Calculated properties

According to DFT-r2SCAN, L12 Mg3In [Pm-3m] has a density of states within about 0.2 eV of the Fermi energy of 0.368 states/eV per atom, an average Fermi velocity of 10.89 10⁵ m/s, an intraband plasma frequency ω_p (isotropic average) of 7.845 eV and an orientation-averaged ρλ product of 9.554 10⁻¹⁶ Ω m².
According to WC, tetragonal AlHg₃La [I4mm] ((001) biaxial strain, ε = +0.5%) has a density of states within about 0.2 eV of the Fermi energy of 0.433 states/eV per atom.
At the DFT-r2SCAN level, Ag8SF6 [R-3] shows a cell parameter a of 9.147 Å, a cell parameter along the c axis of 9.887 Å, a ρ of 7.017 g cm⁻³ and a mean NN distance of 2.210 Å.
According to DFT (LDA), cubic Co₂TiGe [Fm3̄m] ((110) biaxial strain, ε = -1%) has a net magnetic moment μ of 0.34 μ_B/atom. Measurements on Co2TiGe (Fm-3m) find a net moment of 0.497 μB/atom (roughly, at 2 K, by SQUID magnetometry, on a polycrystal).